{"formula": "Pt₃Ni₅Si₈", "sg": "Cm, #8", "xc": "PBE", "formation enthalpy [eV/atom]": -0.56}
{"formula": "B2 YZn", "sg": "Pm-3m", "xc": "LDA", "incompressibility [GPa]": 68, "lab value": "bulk modulus = 62 GPa"}
{"formula": "ordered Hf₀.₂₅Ti₀.₇₅Si", "sg": "Pm, #6", "case": "ε = -4.5% along [100], all other strain components zero", "xc": "PBEsol", "DOS near E_F (about ±0.2 eV) [states/eV per atom]": 0.260, "σ_uniaxial (tensile > 0) [GPa]": -16.62}
{"formula": "InAs", "case": "ε_biax = -1.5% in the (001) plane", "xc": "GFN1-xTB (tight binding)", "wavenumber of the lowest-lying optical phonon at the Brillouin zone centre (negative if imaginary) [cm^-1]": 230.7}
{"formula": "L21 MnFe₂Si", "case": "uniaxial [111] strain of +1.2%", "xc": "MACE-MPA-0 (machine-learned potential)", "total energy per atom referenced to zero strain [meV per atom]": 1.670, "σ_uniaxial (tensile > 0) [GPa]": 4.048}
{"formula": "α-GeTe", "sg": "R3m, #160", "case": "ε_biax = +1.6% in the (11-20) plane", "xc": "PET-OMat-S (machine-learned potential)", "total energy per atom referenced to zero strain [meV per atom]": 2.408, "⟨σ_∥⟩ (tension positive) [GPa]": 0.841}
{"formula": "Li₂TaNbO₆", "sg": "C2/c, #15", "xc": "LDA", "relative energy vs. C2 ordering [meV per atom]": -0.113}
{"formula": "Ti2GaSeS2", "sg": "C2", "xc": "r2SCAN", "DOS near E_F (about ±0.4 eV) [states/eV per atom]": 0.576}
{"formula": "ZnMnTe2", "sg": "Pmmm", "case": "+1.5% biaxial strain in the (010) plane", "xc": "LDA", "mean atomic volume [Å³/atom]": 22.0}
{"formula": "HfV2TiSi4", "sg": "R3m", "xc": "PBEsol", "DOS near E_F (about ±0.2 eV) [states/eV per atom]": 0.762}
{"formula": "ordered Sn₀.₅Ge₀.₅Te", "sg": "R-3m, #166", "case": "ε_biax = +1.6% in the (0001) plane", "xc": "r2SCAN", "mean atomic volume [Å³/atom]": 29.9}
{"formula": "Mo3Al5", "sg": "Pmmm", "xc": "MACE-MPA-0 (machine-learned potential)", "remark": "doubtful: it relaxed to a cell whose proportions differ from the given one's by over 8%", "mean atomic volume [Å³/atom]": 15.1}
{"formula": "In₄Al₃P₃As₄", "sg": "R3m, #160", "case": "(0001) biaxial strain, ε_∥ = +1%, ε_⊥ = 0", "xc": "PBE", "total energy per atom referenced to zero strain [meV per atom]": 2.353, "⟨σ_∥⟩ (tension positive) [GPa]": 1.421}
{"formula": "TiSiCO6", "sg": "P2", "xc": "PBE", "effective mass of electrons [m_0]": 2.55}
{"formula": "ordered In₀.₅Ga₀.₅N", "sg": "Pmc2₁, #26", "case": "ε = +1.5% along [010], all other strain components zero", "xc": "HSE06@PBE", "calculated bandgap [eV]": 1.48, "lab value": "In0.5Ga0.5N (alloy, wurtzite, P63mc): band gap = 1.75 eV (film, 295 K, optical absorption)"}
{"formula": "Pb₂ScBiO₆", "sg": "P4/mmm, #123", "xc": "SevenNet-0 (machine-learned potential)", "mean atomic volume [Å³/atom]": 14.9}
{"formula": "FeCoPdNi", "sg": "Pmmm", "case": "-1.5% uniaxial strain along [010]", "xc": "PBE", "DOS near E_F (about ±0.2 eV) [states/eV per atom]": 0.715, "near-E_F spin polarization [%]": -60.16, "maximum atom-resolved spin moment [Bohr magnetons]": 2.923, "total energy per atom referenced to zero strain [meV per atom]": 1.069, "σ_uniaxial (tensile > 0) [GPa]": -1.796}
{"formula": "Co2Cu", "sg": "P-3m1", "xc": "MACE-MPA-0 (machine-learned potential)", "mean atomic volume [Å³/atom]": 11.2}
{"formula": "Pb2InVO6", "sg": "Pmm2", "case": "+2% biaxial strain in the (001) plane", "xc": "rev-vdW-DF2", "cell length a [Å]": 3.861, "b [Å]": 7.764, "c-axis lattice parameter [Å]": 4.930, "density ρ [g/cc]": 7.597, "mean nearest-neighbour distance [Å]": 1.987, "minimum first-shell coordination distance d_min of O [Å]": 1.652}
{"formula": "NaGaI₄", "case": "two-dimensional crystal, keeping the NaAlI₄ lattice", "xc": "PBEsol", "E_vac − E_VBM [eV]": 5.92}
{"formula": "Mg₂Mn₃AlTe₈", "sg": "R-3m, #166", "xc": "r2SCAN", "DOS near E_F (about ±0.4 eV) [states/eV per atom]": 0.299, "near-E_F spin polarization [%]": 93.04, "maximum atom-resolved spin moment [Bohr magnetons]": 3.887}
{"formula": "Li3AgB4C4", "sg": "P2/m", "xc": "PBE", "mean atomic volume [Å³/atom]": 8.4}
{"formula": "SnSi₅Ge₆", "sg": "C2, #5", "case": "ε_biax = +1% in the (010) plane", "xc": "PBEsol", "cell length a [Å]": 12.70, "b [Å]": 5.580, "c-axis lattice parameter [Å]": 8.051, "density ρ [g/cc]": 4.262, "mean nearest-neighbour distance [Å]": 2.422, "minimum first-shell coordination distance d_min of Si [Å]": 2.402}
{"formula": "TaWS₄", "case": "two-dimensional crystal", "xc": "PBE", "E_vac − E_F [eV]": 5.79}